Crystal  Space group  System  Functional  Result  observed
La<sub>2</sub>CoMnO<sub>6</sub> (lanthanum cobalt manganite)  Pmma  -  r²SCAN  energy of formation -2.80 eV/atom  -
InOF (indium oxyfluoride)  P4<sub>2</sub>/m  -  r²SCAN  volume 13.4 Å³/atom  InOF (Fddd): volume = 12.48 Å³/atom (diffraction)
KNa<sub>2</sub>VO<sub>4</sub>  Ama2  -  HSE  calculated band gap 5.50 eV  -
Cd<sub>2</sub>Mn<sub>3</sub>O<sub>8</sub>  C2/m  -  r²SCAN  volume 11.2 Å³/atom  volume = 11.22 Å³/atom (diffraction)
RhO(OH) (rhodium oxyhydroxide)  Pmn2<sub>1</sub>  -  r²SCAN  energy of formation -1.03 eV/atom  -
CsRbSe  P4/mmm  -  r2SCAN+rVV10  net moment 0.00 μB/atom  -
orthorhombic distrontium silicide  -  -  r2SCAN+rVV10  bulk modulus 32 GPa  -
UCo<sub>2</sub>Be<sub>2</sub>  I4/mmm  -  GGA-PBE  net moment 0.30 μB/atom  -
BaCrSi<sub>2</sub>O<sub>6</sub>  I4/mmm  -  r2SCAN+rVV10  calculated least direct gap 2.36 eV  -
TiWB4  Immm  -  GGA-PBE  density 8.81 g/cm³; cohesive energy 7.09 eV/atom; states at Fermi level 0.33 per eV per atom  -
KCuAs  P6<sub>3</sub>/mmc  -  r²SCAN  calculated band gap 0.00 eV  -
TiTa<sub>2</sub>V<sub>3</sub>  R-3m  -  GGA-PBE  energy of formation -0.01 eV/atom  -
Li<sub>3</sub>C  Fm-3m  no spin  GGA-PBE  energy of formation 0.46 eV/atom  -
AgO (silver(II) oxide)  P6<sub>3</sub>/mmc  -  GGA-PBE  density 7.39 g/cm³; energy above competing phases 467 meV/atom; cohesive energy 2.46 eV/atom; states at Fermi level 0.60 per eV per atom  AgO (P21/c): density = 7.483 g/cm³ (298 K)
L12 Co<sub>3</sub>Pt  -  -  r²SCAN  largest atomic moment 2.12 μB; magnetisation 1.52 T; size of the spin polarisation at Fermi level 67 %; lead of parallel spins over the best other order 165 meV per magnetic atom  Co3Pt (phase not stated): saturation magnetisation = 1.382 T (chemically ordered)
Rb2P3  Fmmm  -  r2SCAN+rVV10  net moment 0.00 μB/atom  -
LuFe4Ga8  I4/mmm  -  r²SCAN  energy of formation -0.22 eV/atom  -
Sc<sub>4</sub>MnSi<sub>4</sub>  C2/m  -  GGA-PBE  energy of formation -0.76 eV/atom  -
Ba<sub>3</sub>Zr<sub>3</sub>O<sub>6</sub>(BO<sub>3</sub>)<sub>2</sub>  P-62m  -  r²SCAN  density 5.16 g/cm³; energy above competing phases 11 meV/atom; cohesive energy 6.86 eV/atom  -
MnCo<sub>4</sub>P  Pmn2<sub>1</sub>  -  r²SCAN  net moment 1.68 μB/atom  -
CsFeS2  Immm  -  r²SCAN  volume 29.6 Å³/atom  volume = 28.79 Å³/atom (diffraction)
AlH<sub>3</sub>TeO<sub>6</sub>  P1  -  r2SCAN+rVV10  density 4.04 g/cm³; energy above competing phases 50 meV/atom; cohesive energy 4.34 eV/atom  -
ordered Cd<sub>0.5</sub>Zn<sub>0.5</sub>S  Pna2<sub>1</sub>  -  r²SCAN  volume 22.3 Å³/atom  -
CsAlGeO<sub>4</sub>  I-4  -  GGA-PBE  volume 18.8 Å³/atom  -
Pt<sub>2</sub>RhGa  I4/mmm  no spin  r²SCAN  energy of formation -0.33 eV/atom  -
Pd2AuSn6  Immm  -  r²SCAN  bulk modulus 85 GPa  -
Li<sub>3</sub>La<sub>3</sub>Sb<sub>4</sub>  I-43d  -  r2SCAN+rVV10  volume 25.1 Å³/atom  -
CaGa<sub>2</sub>O(BO<sub>3</sub>)<sub>2</sub>  R32  -  HSE  calculated band gap 5.76 eV  -
SnF4  Ccce  -  r2SCAN+rVV10  volume 11.6 Å³/atom  SnF4 (I4/mmm): volume = 13.01 Å³/atom (diffraction)
CsRbO  P4/nmm  -  r2SCAN+rVV10  density 4.97 g/cm³; energy above competing phases 21 meV/atom; cohesive energy 2.62 eV/atom  -
ordered Sn<sub>0.5</sub>Ge<sub>0.5</sub>O  Pmma  -  DD-r2SCANH with spin-orbit coupling  excess of the least direct gap over the band gap by DD-r2SCANH 0.02 eV  -
MgMn<sub>2</sub>As<sub>2</sub>  P4<sub>2</sub>/nmc  -  r²SCAN  volume 21.7 Å³/atom  -